First-principles data

According to PET-OMAD-S (machine-learned potential), tetragonal Cs2TlCl5 in I4mm has a V/N of 35.6 Å³/atom. In experiments on Cs2TlCl5 (Pnma), the volume is 32.49 Å³/atom (diffraction).

According to GGA-PBEsol, hexagonal TiPdS2 in P-6m2 has a V/N of 17.1 Å³/atom.

At the GGA-PBEsol level, tetragonal Sr2AlTaO6 in P4/mmm (started as P4/mmm (form 2)) shows a V/N of 12.0 Å³/atom.

At the MACE-MPA-0 (machine-learned potential) level, ZrSn3O8 in Cm shows a V/N of 14.7 Å³/atom.

According to GGA-PBEsol, orthorhombic CdHg4SeTe4 in Imm2 (-2% biaxial strain in the (001) plane) has a V/N of 32.7 Å³/atom.

According to PET-OMat-S (machine-learned potential), Sc9Al3O2 in P-3m1 has a V/N of 18.4 Å³/atom.

According to GGA-PBEsol, monoclinic HgInAs in C2/m (+1.2% uniaxial strain along [001]) has a V/N of 23.5 Å³/atom.

According to HSE, LaPtGaSi in Cmcm has a V/N of 20.4 Å³/atom.

At the MACE-MPA-0 (machine-learned potential) level, NaBaCoH6 in F-43m shows a V/N of 12.3 Å³/atom.

According to GGA-PBEsol, Ag6ZnGa in P4/mmm has a V/N of 16.2 Å³/atom.

At the r²SCAN level, hexagonal Ti2TaCu6 in P6/mmm (at 4.5 GPa) shows a V/N of 12.9 Å³/atom.

At the r²SCAN level, hexagonal TaMnGaC in P-6m2 (remark: doubtful) shows a V/N of 13.2 Å³/atom.

At the PET-OMat-S (machine-learned potential) level, tetragonal CaRuC in P4/nmm (at 6 GPa) shows a V/N of 17.0 Å³/atom.

At the rVV10 level, orthorhombic C8H10 in Pbca (-3% biaxial strain in the (100) plane) (remark: doubtful: two programs disagree under rVV10) shows a V/N of 8.9 Å³/atom. Measurements on unstrained C8H10 (Pbca) find a volume of 9.77 Å³/atom (150 K, diffraction).

According to GGA-PBEsol, tetragonal Ni3Ga in I4/mmm has a V/N of 11.1 Å³/atom.

At the GGA-PBEsol level, trigonal PdPt2NiGe2 in P3m1 (-1.5% uniaxial strain along [1-100]) shows a V/N of 14.7 Å³/atom.

At the r2SCAN+D3(BJ) level, p-chloranil (C6Cl4O2) (+3% biaxial strain in the (001) plane) shows a V/N of 17.1 Å³/atom. In experiments on unstrained C6Cl4O2 (P21/c), the volume is 16.71 Å³/atom (123 K, diffraction).

At the r²SCAN level, orthorhombic TiTaRe3 in Fmm2 (-1.2% biaxial strain in the (001) plane) shows a V/N of 15.3 Å³/atom.

At the HSE level, tetragonal InBi in P42/mnm shows a V/N of 40.6 Å³/atom. In the lab, InBi (P4/nmm) shows a volume of 29.88 Å³/atom (diffraction).

At the HSE06+D3 level, monoclinic C8H8N2O2 in C2/c (at 3 GPa) shows a V/N of 8.0 Å³/atom. Experiment gives C8H8N2O2 (C2/c) at ambient pressure a volume of 9.38 Å³/atom (133 K, diffraction).

At the GGA-PBEsol level, tetragonal ZrAl2 in I41/amd shows a V/N of 17.7 Å³/atom.

At the PET-OMat-S (machine-learned potential) level, Co4ZnIn3 in P4/mmm shows a V/N of 14.4 Å³/atom.

At the MACE-MPA-0 (machine-learned potential) level, rhombohedral TaNb4N5 in R-3m (at 6 GPa) shows a V/N of 10.8 Å³/atom.

According to HSE, orthorhombic Al4CO4 in Cmc21 (-0.5% uniaxial strain along [100]) has a V/N of 12.4 Å³/atom. In the lab, unstrained Al4CO4 (Cmc21) shows a volume of 12.46 Å³/atom (diffraction).